Simulation summary

Ba4PbO5 (space group I4), +2% biaxial strain in the (001) plane by r2SCAN → lattice constant a 8.764 Å, lattice constant c 5.513 Å, density 6.561 g/cm³, mean distance to the nearest neighbour 2.620 Å, shortest distance from Pb to its first shell of neighbours 2.151 Å, longest distance from Pb to its first shell of neighbours 2.151 Å
hexagonal lanthanum sesquioxide, uniaxial strain ε = -1.5% along [11-20] by r2SCAN → lattice constant a 3.949 Å, lattice constant c 6.151 Å, density 6.595 g/cm³, mean distance to the nearest neighbour 2.428 Å, shortest distance from La to its first shell of neighbours 2.361 Å, longest distance from La to its first shell of neighbours 2.788 Å [experimental value: unstrained La2O3 (D5_2 type, P-3m1): a = 3.94, c = 6.14 Å; unstrained La2O3 (P-3m1): density 6.51 g/cm³ (theoretical full density)]
Ti4IrAg (space group P4/mmm), at 2 GPa by r2SCAN → lattice constant a 3.005 Å, lattice constant c 10.69 Å, density 8.462 g/cm³, mean distance to the nearest neighbour 2.739 Å, shortest distance from Ti to its first shell of neighbours 2.669 Å, longest distance from Ti to its first shell of neighbours 3.401 Å
ScInAlN3 (space group P-3m1) by r2SCAN → lattice constant a 3.117 Å, lattice constant c 15.33 Å, density 5.893 g/cm³, mean distance to the nearest neighbour 2.181 Å
β-gallium sesquiselenide (space group No. 9), -0.8% equibiaxial strain in (001) by r2SCAN → lattice constant a 6.668 Å, lattice constant b 11.72 Å, lattice constant c 6.702 Å, density 5.032 g/cm³, mean distance to the nearest neighbour 2.382 Å, shortest distance from Ga to its first shell of neighbours 2.332 Å [experimental value: Ga2Se3 (Cc): a = 6.661, b = 11.652, c = 6.649 Å (X-ray powder diffraction, on the paper's own axes)]
YGe3 (space group Cmcm), +1% uniaxial strain along [010] by r2SCAN → lattice constant a 4.014 Å, lattice constant b 21.32 Å, lattice constant c 3.888 Å, density 6.126 g/cm³, mean distance to the nearest neighbour 2.610 Å, shortest distance from Y to its first shell of neighbours 2.969 Å
Sn2GeSi (space group No. 115), at 4 GPa by r2SCAN → lattice constant a 4.213 Å, lattice constant c 5.935 Å, density 5.329 g/cm³, mean distance to the nearest neighbour 2.569 Å, shortest distance from Ge to its first shell of neighbours 2.592 Å, longest distance from Ge to its first shell of neighbours 2.592 Å
Ba2BiNbO6 (space group No. 12) by HSE06 → lattice constant a 10.43 Å, lattice constant b 6.029 Å, lattice constant c 6.086 Å, density 7.150 g/cm³, mean distance to the nearest neighbour 2.163 Å, β of the conventional cell 125.3 °
SrAgZnAl2 (space group No. 44) by PBEsol → lattice constant a 4.357 Å, lattice constant b 4.370 Å, lattice constant c 11.00 Å, density 4.993 g/cm³, mean distance to the nearest neighbour 2.729 Å
D022 VNi3 (space group No. 139) by r2SCAN → lattice constant a 3.489 Å, lattice constant c 7.135 Å, density 8.682 g/cm³, mean distance to the nearest neighbour 2.467 Å [experimental value: a = 3.543, c = 7.221 Å]
InAlMo2O8 (space group No. 164) by r2SCAN → lattice constant a 5.574 Å, lattice constant c 7.211 Å, density 3.952 g/cm³, mean distance to the nearest neighbour 1.864 Å, shortest distance from O to its first shell of neighbours 1.723 Å, longest distance from O to its first shell of neighbours 1.888 Å
1T-hafnium(IV) sulfide, +0.75% equibiaxial strain in (0001) by r2SCAN+D3(BJ) → lattice constant a 3.647 Å, lattice constant c 5.845 Å, density 5.984 g/cm³, mean distance to the nearest neighbour 2.540 Å, shortest distance from Hf to its first shell of neighbours 2.540 Å, longest distance from Hf to its first shell of neighbours 2.540 Å [experimental value: unstrained HfS2 (C6, P-3m1): a = 3.622, c = 5.88 Å; unstrained HfS2 (P-3m1): density 6.03 g/cm³]
Fr2Mn2BrCl5 (space group No. 38), uniaxial strain ε = +1.6% along [100] by HSE06 (remark: not the ground state) → lattice constant a 6.487 Å, lattice constant b 7.595 Å, lattice constant c 13.11 Å, density 4.179 g/cm³, mean distance to the nearest neighbour 2.812 Å, shortest distance from Br to its first shell of neighbours 2.727 Å
MgZnO2 (space group No. 123), at 10 GPa by r2SCAN → lattice constant a 2.950 Å, lattice constant c 4.165 Å, density 5.573 g/cm³, mean distance to the nearest neighbour 2.083 Å, shortest distance from O to its first shell of neighbours 2.083 Å, longest distance from O to its first shell of neighbours 2.086 Å
Cs2RbMg3H9 (space group No. 166) by HSE06 → lattice constant a 6.152 Å, lattice constant c 22.21 Å, density 2.965 g/cm³, mean distance to the nearest neighbour 2.220 Å, shortest distance from Rb to its first shell of neighbours 3.076 Å, longest distance from Rb to its first shell of neighbours 3.159 Å
CaN2Cl2 (space group No. 12), +1.6% equibiaxial strain in (001) by HSE06+D3 → lattice constant a 7.220 Å, lattice constant b 4.167 Å, lattice constant c 9.076 Å, density 1.711 g/cm³, mean distance to the nearest neighbour 2.099 Å, shortest distance from N to its first shell of neighbours 1.102 Å